Simulation summary

| formula | space group | case | theory | remark | IP [eV] | lab value |
|---|---|---|---|---|---|---|
| orthorhombic-I HfO2(001) slab | - | 10.1 Å thick film | PBEsol | - | 7.23 | - |
| monoclinic ordered ZnS0.8Se0.2(010) slab | Cm, No. 8 | 7.7 Å thick film | PBE | - | 6.00 | - |
| Mg2ZnO3 | - | thin (001)-oriented layer, ~9 Å thick ({110} of the parent cubic lattice), outermost Mg replaced by Cd | HSE06 | - | 5.28 | - |
| TiO2-II(100) slab | Pbcn, No. 60 | 4.6 Å thick film | HSE03 | - | 8.83 | TiO2 (anatase, I41/amd): ionisation energy 7.3 eV (valence band maximum relative to vacuum) |
| rhombohedral Mg2HgZnTe4(11-20) slab | R3m, No. 160 | 4.6 Å thick film | PBE | - | 5.56 | - |
| SiS2 | - | thin (110)-oriented layer, thickness of about 14 Å, with substitution of the outermost S by Te | HSE06 | - | 6.39 | - |
| Pb5S4Se | C2/m | (100) surface, 12.3 Å film | revTPSS | - | 4.83 | - |
| ordered InTe0.5S0.5 | - | nanosheet | PBE | - | 5.72 | - |
| ordered AlSe0.5S0.5 | - | substitutional As on the Se site in a sheet, 1/9 substitution | HSE06@PBE | doubtful | 5.98 | - |
| CaTlScN2 | R3m | (11-20) surface, 5.1 Å film | PBEsol | - | 3.74 | - |
| α-GeSe | Pnma, No. 62 | nanosheet, 1L | HSE06@PBE | - | 4.75 | GeSe (orthorhombic (GeS-type, Pnma)): ionisation energy 5.47 eV (photoemission) |
| BeZnO2 | I-42d | (110) surface, 4.5 Å film | PBEsol | - | 6.34 | - |
| monoclinic ordered Mg0.8Zn0.2O(100) slab | C2/m, No. 12 | 17.2 Å thick film | PBE | - | 3.97 | - |
| trigonal Pb3S2Se(11-20) slab | P-3m1, No. 164 | 8.4 Å thick film | PBEsol | - | 4.64 | - |
| GaAs | - | thin (110)-oriented layer, ~10 Å thick | PBEsol | - | 4.96 | - |
| trigonal InGaNSb(11-20) slab | P3m1, No. 156 | 7.8 Å thick film | PBEsol | - | 4.56 | - |